Simulation summary

Co4GeSi3 [R3] (at 4 GPa) was studied in LDA, where its ΔV/V equals -1.590 %. ordered In₀.₇₅Ga₀.₂₅ [Cmmm] (pressure: 4 GPa) was studied in GGA-PBEsol, where its length of lattice vector a equals 4.439 Å, its b-axis length equals 4.800 Å, its c-axis lattice parameter equals 8.283 Å, its mass per unit volume equals 7.794 g/cm³, its nearest-neighbor distance averaged over all atoms equals 2.979 Å and its shortest In–neighbor distance in the first coordination shell equals 2.920 Å. ScSbSeTe₂ [P2₁/m] was studied in PET-OMAD-S+D3(BJ) (machine-learned potential), where its Voigt–Reuss–Hill shear modulus equals 24.06 GPa, its VRH-averaged elastic modulus E equals 60.32 GPa, its νH equals 0.254, its longitudinal sound speed in the polycrystalline material equals 3.438 km/s, its transverse elastic wave velocity in the polycrystal equals 1.976 km/s and its ΘD (elastic) equals 217.8 K. Pb2CuHgO4 [P4/mmm] was studied in GGA-PBEsol, where its length of lattice vector a equals 3.803 Å, its c-axis lattice parameter equals 8.999 Å, its mass per unit volume equals 9.476 g/cm³ and its nearest-neighbor distance averaged over all atoms equals 2.100 Å. ordered Sn₀.₇₅Si₀.₂₅O₂ [P2/m] (pressure: 20 GPa) was studied in r²SCAN, where its volume per atom equals 10 A^3/atom. Sr₂F₃Cl [R3m] was studied in GGA-PBEsol, where its lowest zone-centre optic mode frequency (negative when imaginary) equals 67.23 cm^-1, its mean clamped-ion dielectric constant equals 2.446, its static refractive index n(0) averaged over directions equals 1.564 and its extraordinary minus ordinary refractive index equals -0.006. Within r²SCAN, Ba₂PdO₃ [Immm] is found to have a calculated direct band gap of 0.778 eV. Within GGA-PBE, NaLaTi₂O₆ [Pmm2] (remark: doubtful: it includes the strain energy of another functional's geometry) is found to have a ΔEf of -3.0 eV/atom. ordered Ta₀.₅Nb₀.₅Ru [P4mm] was studied in r²SCAN, where its ΔEf equals -0.3 eV/atom. Within GGA-PBEsol, ordered GeSe₀.₄Te₀.₆ [R3̄m] is found to have a volume per atom of 24 A^3/atom. ordered InSe₀.₅S₀.₅ [P6̄m2] was studied in rev-vdW-DF2, where its calculated direct band gap equals 0.380 eV. HgZn₃Se₂Te₂ [Pmm2] (+0.5% strain applied along the [100] axis) was studied in GGA-PBEsol (remark: doubtful: the gap is so narrow that the bands may be inverted), where its electron effective mass m* equals 0.04 m_e. Within PET-OMat-S (machine-learned potential), MnCd₃ [P4/mmm] (remark: doubtful: it relaxed to a cell whose proportions differ from the given one's by over 8%) is found to have a ΔEf of 0.2 eV/atom. Within SevenNet-l3i5 (machine-learned potential), C40 CrSi₂ [P6₂22] is found to have a volume per atom of 12 A^3/atom. In the lab, CrSi2 (P6222) shows a volume of 12.02 Å³/atom (diffraction). AsTaO₂Se₂ [Cmmm] was studied in GGA-PBEsol, where its ΔEf equals -1.0 eV/atom. Within GGA-PBEsol, HfNbCN [R3m] is found to have a length of lattice vector a of 3.164 Å, a c-axis lattice parameter of 15.57 Å, a mass per unit volume of 10.97 g/cm³, a nearest-neighbor distance averaged over all atoms of 2.227 Å, a shortest C–neighbor distance in the first coordination shell of 2.207 Å and a longest C–neighbour distance in the first coordination sphere of 2.239 Å. Within HSE06@PBE, Ga₂AlSb₃ [Imm2] is found to have a calculated direct band gap of 0.786 eV. Within HSE06, Sr2ZrRuO6 [P4/mmm] is found to have a net magnetization of 0.2 μ_B/atom. Within GGA-PBE, ordered In₀.₅Ga₀.₅As [P3m1] ((0001) biaxial strain, ε = -1%) is found to have a volume per atom of 26 A^3/atom. Within GGA-PBE, CaGaSiH [P3m1] (remark: doubtful: the gap is so narrow that the bands may be inverted) is found to have a directionally averaged hole effective mass (harmonic mean) of 0.278 m_e. A 2D sheet of CoNi₂Cl₆ was studied in vdW-DF2, where its maximum spin magnetic moment on a single atom equals 2.557 μB. NaLiB2O4 [I-4] (I-4 order with 100% unlike pairs) was studied in GGA-PBE, where its calculated energy band gap equals 6.8 eV. ordered Hf₀.₅Zr₀.₅N [P6̄m2] was studied in LAK, where its ΔEf equals -1.8 eV/atom. Within SevenNet-l3i5 (machine-learned potential), La₂FeAlO₆ [Fm3̄m] (remark: without LO-TO splitting) is found to have a maximum zone-center phonon frequency (no LO-TO splitting) of 684 cm^-1.